Simulation summary

| Compound | Symmetry | System | Method | Remark | Result | measured |
|---|---|---|---|---|---|---|
| K3TlPr4Te8 | R-3m | - | hybrid DFT (HSE06) | 4f levels left out | computed band-gap energy (incl. SOC) 1.58 eV | - |
| La3Si2 | P4/mbm | - | DFT (r2SCAN) | - | mean energy for a set of vacant lattice sites 1.02 eV | - |
| triclinic TiTaSbO6 | P-1 | - | hybrid DFT (HSE06) | - | total magnetic moment per atom 0.00 μB per atom | - |
| CaCu5-type lanthanum pentanickel | P6/mmm | (21-31) slab | DFT (r2SCAN) | - | surface energy 1.88 J/m2 | - |
| hexagonal Ni5Si3 | P63/mcm | H interstitial defect (H_i) | DFT (r2SCAN) | - | E_bind (single H interstitial) -0.23 eV; ΔV on adding one H atom 1.9 Å3; net spin moment change of the simulation cell after inserting one hydrogen atom 0.00 Bohr magnetons | - |
| CaAgZn | C2/m | (11-2) surface | DFT (r2SCAN) | - | work function φ 3.27 eV | - |
| monoclinic CsAsBr4 | C2/m | - | r2SCAN+rVV10 | - | shear modulus G 5 GPa; modulus of elasticity 14 GPa | - |
| olivine-type cadmium orthogermanate | - | (100) slab, atoms: as cut | DFT (r2SCAN) | - | semilocal IP 4.97 eV; semilocal EA 3.22 eV | - |
| tetragonal barium manganese arsenide | I4/mmm | - | DFT (r2SCAN) | - | largest local moment 3.94 Bohr magnetons; saturation magnetization 0.00 T; lowest energy among non-FM spin configurations, referenced to FM -441 meV per magnetic atom | ordered moment = 3.9 μB (ThCr2Si2 type, for Mn) |
| monoclinic La6Ir3Zn | P21/m | - | DFT (r2SCAN) | - | formation enthalpy -0.64 eV per atom | - |
| Sr4Al6O12Se | I-43m | - | DFT (r2SCAN) | - | low-frequency dielectric constant 9.1 | - |
| rhombohedral TiGeO3 | R-3 | - | hybrid DFT (HSE06) | - | computed E_gap 2.03 eV | - |
| 2H-SnS2 | P-3m1 | - | vdW-DF-cx | - | formation enthalpy -0.45 eV per atom | formation enthalpy = -153.6 kJ/mol, or -0.5307 eV/atom (hexagonal, 298.15 K) |
| tetragonal calcium yttrium aluminate | I4mm | - | DFT (r2SCAN) | - | crystal density 4.67 g/cc; energy relative to competing phases 16 meV per atom; cohesion energy 6.52 eV per atom | - |
| cubic ScIr7 | Fm-3m | (110) slab | DFT (r2SCAN) | - | surface energy 2.76 J/m2 | - |
| monoclinic Ga24Ge5O46(CO2) | P2/m | (10-1) slab | DFT (r2SCAN) | - | surface energy 1.14 J/m2 | - |